First-principles data

crystal  space group  case  theory  result  lab value
HgInGaTe4  I-4  +2.25% biaxial strain in the (001) plane  DFT-PBE  volume 36.6 Å³/atom  -
InNbO4 (indium orthoniobate)  #65  -  DFT-r2SCAN  volume 12.4 Å³/atom  InNbO4 (P2/c): volume 11.96 Å³/atom (diffraction)
KCoGe2O6  #15  -  PBE+U  magnetic moment 0.00 μB/atom  -
SrCuSb  #194  +3% (0001) biaxial strain, out-of-plane dimension fixed  vdW-DF2  density of states within about 0.2 eV of the Fermi level 0.013 states/eV per atom; energy relative to the unstrained cell 18.54 meV/atom; mean in-plane stress, positive in tension 3.169 GPa  -